DFT results

Experiment gives Li2TiO3 (C2/c) a formation enthalpy of -1671 kJ/mol, or -2.886 eV/atom (298.15 K, National Bureau of Standards selected value).
Task: estimate the PBE result for β-Li2TiO3 (space group C2/c).
Answer: formation energy -2.67 eV atom⁻¹

Q: What does PBEsol give for MgYLuO₄ (space group No. 107)?
A: The formation energy is -3.21 eV atom⁻¹.

Task: estimate the SevenNet-0 (machine-learned potential) result for MgZnSnO₄ (space group No. 74).
Answer: formation energy -1.91 eV atom⁻¹

Task: estimate the r²SCAN result for Au9InSn2 (space group P2).
Answer: formation energy -0.04 eV atom⁻¹

Q: What does r²SCAN give for Pb3SnTi2O9 (space group P4/mmm) (remark: doubtful: it includes the strain energy of another functional's geometry)?
A: The formation energy is -2.23 eV atom⁻¹.

Q: What does r²SCAN give for MgSnS₃ (space group No. 1)?
A: The formation energy is -0.83 eV atom⁻¹.

Q: What does PBEsol give for MgGa2S2Se2 (space group C2)?
A: The formation energy is -0.84 eV atom⁻¹.

Task: estimate the PBEsol result for Li₂BiSbO₆ (space group No. 146).
Answer: formation energy -1.54 eV atom⁻¹

Task: estimate the LDA result for Cd₃Hg₃S₅Se (space group No. 8).
Answer: formation energy -0.45 eV atom⁻¹

Task: estimate the PBE result for ErFeSn (space group No. 189).
Answer: formation energy -0.29 eV atom⁻¹

Task: estimate the MACE-MPA-0 (machine-learned potential) result for MoNi (space group No. 123).
Answer: formation energy 0.07 eV atom⁻¹

Task: estimate the PBE result for MgCu₂S₂Se (space group No. 156).
Answer: formation energy -0.45 eV atom⁻¹

Q: What does MACE-MPA-0 (machine-learned potential) give for zinc-blende SnC (space group F-43m)?
A: The formation energy is 0.73 eV atom⁻¹.

Q: What does PBEsol give for TiSi₃O₈ (space group No. 160)?
A: The formation energy is -2.90 eV atom⁻¹.

Task: estimate the r²SCAN result for ZrWTe₈ (space group No. 89) (remark: doubtful: it includes the strain energy of another functional's geometry).
Answer: formation energy -0.30 eV atom⁻¹

Task: estimate the r²SCAN result for ScIn₂GaO₆ (space group No. 146).
Answer: formation energy -2.37 eV atom⁻¹

Q: What does PBE+D3(BJ) give for Ba₂P (space group No. 166)?
A: The formation energy is -0.84 eV atom⁻¹.

Q: What does LDA give for RuIr (space group No. 187)?
A: The formation energy is -0.02 eV atom⁻¹.

Q: What does PBEsol give for In₃P₂As (space group No. 8) (Cm ordered phase, 39% dissimilar pairs)?
A: The formation energy is -0.19 eV atom⁻¹.

Task: estimate the PBEsol result for Pt₂CuZn (space group No. 225).
Answer: formation energy -0.36 eV atom⁻¹

Q: What does SevenNet-0 (machine-learned potential) give for Au₅AgSn₆ (space group No. 164)?
A: The formation energy is -0.17 eV atom⁻¹.

Q: What does MACE-MPA-0 (machine-learned potential) give for Mg₆SnZnSe₈ (space group No. 12)?
A: The formation energy is -1.01 eV atom⁻¹.

Q: What does rev-vdW-DF2 give for TiTaS₄ (space group No. 187) (remark: doubtful: it includes the strain energy of another functional's geometry)?
A: The formation energy is -1.27 eV atom⁻¹.

Task: estimate the r2SCAN+rVV10 result for InGa₂AlSb₄ (space group No. 160) (remark: doubtful: it includes the strain energy of another functional's geometry).
Answer: formation energy -0.19 eV atom⁻¹

Task: estimate the PBE result for CdAs (space group No. 194).
Answer: formation energy 0.16 eV atom⁻¹

Q: What does PBE give for Cd4SSeTe2 (space group P3m1) (P3m1 order with 30% unlike pairs)?
A: The formation energy is -0.51 eV atom⁻¹.

Task: estimate the PET-MAD-S 1.6 (machine-learned potential) result for Sn2GePb (space group P3m1).
Answer: formation energy 0.12 eV atom⁻¹

Task: estimate the PBE+U result for Li₃FeP₂O₈ (space group No. 11).
Answer: formation energy -2.58 eV atom⁻¹

Q: What does PBE give for InAl₃P₂Sb₂ (space group No. 6)?
A: The formation energy is -0.26 eV atom⁻¹.

Q: What does r2SCAN+rVV10 give for CsLiTa₂O₆ (space group No. 25) (remark: doubtful: it includes the strain energy of another functional's geometry)?
A: The formation energy is -2.83 eV atom⁻¹.

Q: What does r²SCAN give for SrCaTa₂O₆ (space group No. 121) (remark: doubtful: it includes the strain energy of another functional's geometry)?
A: The formation energy is -3.11 eV atom⁻¹.

Task: estimate the LDA result for ordered Zr₀.₇₅Ti₀.₂₅Si (space group No. 6) (remark: doubtful: it includes the strain energy of another functional's geometry).
Answer: formation energy -0.94 eV atom⁻¹